Computed values

1. ZnPd2Cu in Fm-3m, under biaxial strain of -1.6% in the (110) plane: DFT-LDA density of states within about 0.2 eV of the Fermi level 0.171 states/eV per atom, mean Fermi velocity 9.616 10⁵ m/s
2. TiFe2Co2Au in Imm2, +2% biaxial strain in the (001) plane: EAM (force field) (remark: without LO-TO splitting) top optical phonon 404 cm-1
3. ScPOTeSe2 in P1: HSE06 hybrid DFT volume 26.5 Å³/atom
4. NiCu3In2 in P-3m1: MACE-MPA-0 (machine-learned potential) shear modulus (Hill average) 20.12 GPa, Young's modulus (Hill average) 57.03 GPa, elastic constant C11 183.9 GPa, elastic constant C12 94.05 GPa, elastic constant C13 73.36 GPa, elastic constant C33 182.2 GPa
5. PbHg4SeTe4 in R3m, lattice fixed to that of CdHg4SeTe4: HSE06 hybrid DFT computed band gap 0.29 eV
6. RuGa2 in Fddd: rev-vdW-DF2 (remark: without LO-TO splitting) top optical phonon 290 cm-1
7. La2TiO5 in Cmcm: PET-OMat-S (machine-learned potential) lowest optical phonon at the zone centre (negative if imaginary) -258.4 cm⁻¹
8. ordered Ta0.5Nb0.5 in P21/m: HSEsol (remark: without LO-TO splitting) top optical phonon 195 cm-1
9. LaW2Al4 in I4/mmm: TPSS density of states within about 0.2 eV of the Fermi level 0.521 states/eV per atom
10. Nb3Ta2Mo2 in R-3m: optB86b-vdW density of states within about 0.2 eV of the Fermi level 0.952 states/eV per atom
11. ordered Sn0.5Si0.5HfO4 in C2/m: PET-OMAD-S (machine-learned potential) shear modulus (Hill average) 111.6 GPa, Young's modulus (Hill average) 285.6 GPa, Poisson's ratio (Hill average) 0.280, longitudinal speed of sound in a polycrystal 6.810 km/s, transverse speed of sound in a polycrystal 3.766 km/s, elastic Debye temperature 559.8 K
12. NbNi4Ga in C2/m, under biaxial strain of +1% in the (010) plane: SevenNet-0 (machine-learned potential) lowest optical phonon at the zone centre (negative if imaginary) 90.91 cm⁻¹
13. Tl2PtF6 in Fm-3m: HSE06 hybrid DFT computed band gap 4.33 eV
14. chalcopyrite magnesium germanium diphosphide, +0.8% strain applied along the [001] axis: DFT (PBEsol) energy relative to the unstrained cell 0.162 meV/atom, uniaxial stress, positive in tension 0.300 GPa
15. ordered Zr0.5Hf1.5AlC in P3m1: r2SCAN meta-GGA density 8.732 g/cm³, mean distance to the nearest neighbour 2.451 Å, lattice constant a 3.278 Å, lattice constant c 14.40 Å, mean distance from the Hf site to its 3 nearest neighbours 2.262 Å
16. PbHgSe2 in R3m: r²SCAN+rVV10 lattice constant a 4.324 Å, lattice constant c 23.98 Å, density 7.258 g/cm³, mean distance to the nearest neighbour 2.703 Å
17. CoPt2 in Immm, lattice fixed to that of RhPt2: PET-OMat-S (machine-learned potential) (remark: without LO-TO splitting) top optical phonon 150 cm-1
18. VNbP2 in P-3m1: WC density of states within about 0.2 eV of the Fermi level 0.570 states/eV per atom, mean Fermi velocity 2.626 10⁵ m/s
19. Ba2NF in R-3m, under biaxial strain of +0.8% in the (0001) plane: PET-MAD-S 1.6 (machine-learned potential) energy relative to the unstrained cell 0.859 meV/atom, mean in-plane stress, positive in tension 0.743 GPa
20. ordered Al0.75Ga0.25P0.25As0.5Sb0.25 in P1: r2SCAN meta-GGA hole mass (harmonic mean over directions) 0.245 m_e, highest zone-centre vibration of the computed cell 397.5 cm⁻¹, energy of mixing from Ga4PAs2Sb and Al4PAs2Sb in the I-4 structure 2.767 meV/atom
21. GaBP2 in P3m1, -1% uniaxial strain along [1-100]: DFT (PBEsol) (remark: without LO-TO splitting) top optical phonon 707 cm-1
22. Na2MgZrTe4 in P2/m: DFT (PBEsol) volume 28.3 Å³/atom
23. CaCu2GaGe in I4mm: PET-OMat-S (machine-learned potential) energy of formation -0.34 eV/atom
24. ordered Ta0.5Nb0.5AsO5 in Amm2: HSE06 hybrid DFT bulk modulus 111 GPa
25. IrCuSn4 in P4/mmm: PET-OMat-S (machine-learned potential) bulk modulus 81 GPa
26. Nb3Ru4Cu in I4/mmm, -1.2% biaxial strain in the (001) plane: HSE06 hybrid DFT volume 14.7 Å³/atom
27. BaPbSe2 in R-3m: DFT (PBEsol) energy of formation -1.27 eV/atom
28. Ba4N2HBr in R-3m, under biaxial strain of +1.5% in the (0001) plane: r²SCANh+SOC computed band gap 1.92 eV
29. W2VS5Te in Cm: MS1 (remark: doubtful: it includes the strain energy of another functional's geometry) energy of formation -0.66 eV/atom
30. BaFBr in P-6m2, on the lattice of BaFI: DFT-LDA computed band gap 4.26 eV; vs lab value: unstrained BaFBr (P4/nmm): optical gap = 7.6 eV (excitation spectrum threshold)
31. Ti3Cu4 in I4/mmm, under biaxial strain of +1% in the (001) plane: HSE06 hybrid DFT volume 14.0 Å³/atom; vs lab value: unstrained Ti3Cu4 (I4/mmm): volume = 13.86 Å³/atom (diffraction)
32. V3S5Se in P3m1: rVV10 energy of formation -0.93 eV/atom